First-principles data

Mg2CdHgTe4 [I-4] by r²SCAN -> lattice constant a 6.533 Å, lattice constant c 12.97 Å
HfZr4Ti2N7 [R3m] by r²SCAN -> lattice constant a 3.175 Å, lattice constant c 54.26 Å
KNaSmTaO5 [P4/nmm], Cd on the Na site (CdNa), sublattice concentration 1/4 by PBEsol -> lattice constant a 5.698 Å, lattice constant c 8.179 Å, mean distance from the doped site to its 5 nearest neighbours 2.211 Å, change in volume per atom 0.742 %
zircon-type lutetium orthovanadate [I41/amd], Y on the Lu site (Y_Lu), sublattice concentration 1/6 by r²SCAN -> lattice constant a 7.035 Å, lattice constant c 6.226 Å, mean distance from the doped site to its 8 nearest neighbours 2.353 Å, change in volume per atom 0.726 %
Hf4ZrSTe9, 2D sheet by PBEsol -> lattice constant a 3.853 Å, lattice constant b 16.83 Å, height between the outermost atoms 3.769 Å
L12 VCo3, Pb on the vanadium site (Pb_V), sublattice concentration 1/8 by r²SCAN -> lattice constant a 3.509 Å, mean distance from the doped site to its 12 nearest neighbours 2.582 Å, change in volume per atom 2.891 %
Ag3CuI4 [I-42m] by r²SCAN -> lattice constant a 6.437 Å, lattice constant c 12.82 Å
MgFeBi2O6 [R3], Sn on the Bi site (SnBi) (site 2 of 2), sublattice concentration 1/8 by r²SCAN -> lattice constant a 5.510 Å, lattice constant c 13.85 Å, mean distance from the doped site to its 6 nearest neighbours 2.124 Å, change in volume per atom -0.757 %
HfTiAuCu [P4mm] by r²SCAN -> lattice constant a 3.302 Å, lattice constant c 6.135 Å, density 12.09 g/cm³, mean distance to the nearest neighbour 2.745 Å, shortest distance between two atoms 2.740 Å
YbH2O2Cl [P21/m] by r²SCAN -> lattice constant a 6.178 Å, lattice constant b 3.550 Å, lattice constant c 6.616 Å, density 5.755 g/cm³, mean distance to the nearest neighbour 1.445 Å, β of the conventional cell 105.3 °; vs observed: a = 6.173, b = 3.526, c = 6.541 Å (single crystal, 141 K, single-crystal X-ray diffraction, on the paper's own axes)
FrPbCO3F [P-6m2] by r²SCAN -> lattice constant a 5.445 Å, lattice constant c 5.057 Å
Pb5S3Se2 [Fmmm], As on the S site (AsS) (site 1 of 2), sublattice concentration 1/9 by r²SCAN -> lattice constant a 6.062 Å, lattice constant b 6.041 Å, lattice constant c 30.32 Å, mean distance from the doped site to its 6 nearest neighbours 3.005 Å, change in volume per atom -0.246 %
Cs4Ti3S14 [C2/c], Nb substituting for Ti (8-fold site), 1 in 6 by r²SCAN -> lattice constant a 21.64 Å, lattice constant b 8.542 Å, lattice constant c 13.98 Å, mean distance from the doped site to its 8 nearest neighbours 2.566 Å, change in volume per atom 0.258 %
La5Ni5Cu2 [C2/m], Ca substituting for La (11-fold site), 1 in 15 by r²SCAN -> lattice constant a 14.45 Å, lattice constant b 3.887 Å, lattice constant c 11.24 Å, mean distance from the doped site to its 11 nearest neighbours 3.067 Å, change in volume per atom -0.531 %
CsKCd2Sb2 [P-3m1] by r²SCAN -> lattice constant a 4.851 Å, lattice constant c 11.08 Å
CaPtPdIn [F-43m], Hf on the Ca site (HfCa), sublattice concentration 1/8 by r²SCAN -> lattice constant a 6.711 Å, mean distance from the doped site to its 8 nearest neighbours 2.735 Å, change in volume per atom -0.179 %
ilmenite-type zinc metatitanate [R-3], Na on the Zn site (NaZn), sublattice concentration 1/8 by r²SCAN -> lattice constant a 5.083 Å, lattice constant c 13.95 Å, mean distance from the doped site to its 6 nearest neighbours 2.252 Å, change in volume per atom 1.029 %
In2CuAu3Sn3 [P3m1] by r²SCAN -> lattice constant a 4.609 Å, lattice constant c 11.19 Å, density 10.01 g/cm³, mean distance to the nearest neighbour 2.763 Å, shortest distance between two atoms 2.662 Å
beta-K2SO4-type barium orthosilicate by r²SCAN -> lattice constant a 7.519 Å, lattice constant b 5.804 Å, lattice constant c 10.25 Å; vs observed: a = 7.513, b = 5.772, c = 10.225 Å (diffraction, on the paper's own axes)
SrZn11 [I41/amd], Ga on the Zn site (GaZn) (site 3 of 3), sublattice concentration 1/22 by r²SCAN -> lattice constant a 10.61 Å, lattice constant c 6.819 Å, mean distance from the doped site to its 10 nearest neighbours 2.734 Å, change in volume per atom 0.452 %
Pd2NiAu [P4/mmm], Zn on the Au site (ZnAu), sublattice concentration 1/8 by PBEsol -> lattice constant a 2.769 Å, lattice constant c 7.347 Å, mean distance from the doped site to its 12 nearest neighbours 2.776 Å, change in volume per atom -0.782 %
CaScCuS3 [Cmcm], P on the S site (PS) (5-fold site), sublattice concentration 1/18 by r²SCAN -> lattice constant a 3.732 Å, lattice constant b 12.57 Å, lattice constant c 9.781 Å, mean distance from the doped site to its nearest neighbour 2.263 Å, change in volume per atom 0.760 %
V3SiC [Cmcm], P on the C site (P_C), sublattice concentration 1/6 by r²SCAN -> lattice constant a 3.114 Å, lattice constant b 9.675 Å, lattice constant c 7.851 Å, mean distance from the doped site to its 6 nearest neighbours 2.199 Å, change in volume per atom 3.229 %
Hf3Zr2CN4 [I4mm] by r²SCAN -> lattice constant a 3.235 Å, lattice constant c 22.89 Å